| crystal | space group | system | theory | V/N [Å3/atom] | experiment |
|---|---|---|---|---|---|
| MnFe₄Ni₁₁ | Cm | +2.4% biaxial strain in the (010) plane | PBE | 11.5 | - |
| Tl₄Ga₄S₃Se₅ | P3m1 | +2% biaxial strain in the (0001) plane | LDA | 25.7 | - |
| Hf₃BC₂ | I4/mmm | at 4 GPa | PBE | 12.8 | - |
| Cs₂PbSnCl₆ | P4/m | -3% uniaxial strain along [110] | PET-OMAD-S+D3(BJ) (machine-learned potential) | 31.8 | - |
| FeWSn₂ | P2₁ | - | PBEsol | 17.6 | - |
| rock salt lead telluride | - | - | r2SCAN | 34.7 | volume 33.73 Å³/atom (diffraction) |
| In₅AlN₆ | P4̄m2 | +0.75% biaxial strain in the (001) plane | LDA | 14.5 | - |
| In₃AsSb₂ | P3m1 | - | PBE | 34.2 | - |